Simulation summary

## GeAl2O4 (Fd-3m)
MACE-MPA-0 (machine-learned potential) results
lowest zone-center optical phonon frequency (negative if imaginary): 126.5 1/cm

## monoclinic Hf2N2O (Cm, #8), under +6.75% shear between [010] and [100]
DFT (PBE) results
remark: doubtful
mh* (harmonic average over directions): 1.140 mₑ

## wurtzite cadmium telluride, uniaxially strained by +1% along [1-100]
bond-order (force field) results
volume: 34.2 Å3/atom
expt.: unstrained CdTe (F-43m): volume = 34.01 Å³/atom (diffraction)

## GeBi2SeTe3, nanosheet
HSE06@PBE results
computed band gap: 0.54 eV

## spinel V3O4, biaxially strained by +2.4% in the (001) plane, cell otherwise fixed
MS2 results
computed band gap: 0.00 eV

## orthorhombic ordered In0.8Al0.2Sb (Imm2, #44)
DFT (PBE) results
volume: 35.1 Å3/atom

## monoclinic TiSn3S3Se5 (Pm, #6)
PET-OMat-S+D3(BJ) (machine-learned potential) results
lowest zone-center optical phonon frequency (negative if imaginary): 27.71 1/cm

## orthorhombic Pb3CdSn2Te6 (Amm2, #38), (100)-plane biaxial strain: -3%
MACE-MPA-0 (machine-learned potential) results
strain energy per atom: 20.15 meV atom⁻¹
mean in-plane normal stress in the tension-positive convention: -3.527 GPa

## monoclinic ZrSi3Ge4 (Cm, #8)
PET-MAD-S 1.6 (machine-learned potential) results
E_f: 0.01 eV/atom

## orthorhombic ordered Ta0.5Nb0.5N (Imm2, #44)
DFT (PBE) results
ρ: 11.46 g/cm^3
average distance from each atom to its closest neighbor: 2.235 Å
cell length a: 2.956 Å
b lattice parameter: 5.782 Å
cell length c: 5.119 Å
average distance from the Nb site to its 6 nearest neighbors: 2.238 Å

## monoclinic Cs2Cu3VF12 (C2/m, #12)
r2SCAN meta-GGA results
max. atomic spin moment ms: 0.980 μ_B

## Mg3Zn5S7Se (P3m1)
MACE-MPA-0 (machine-learned potential) results
E_f: -1.02 eV/atom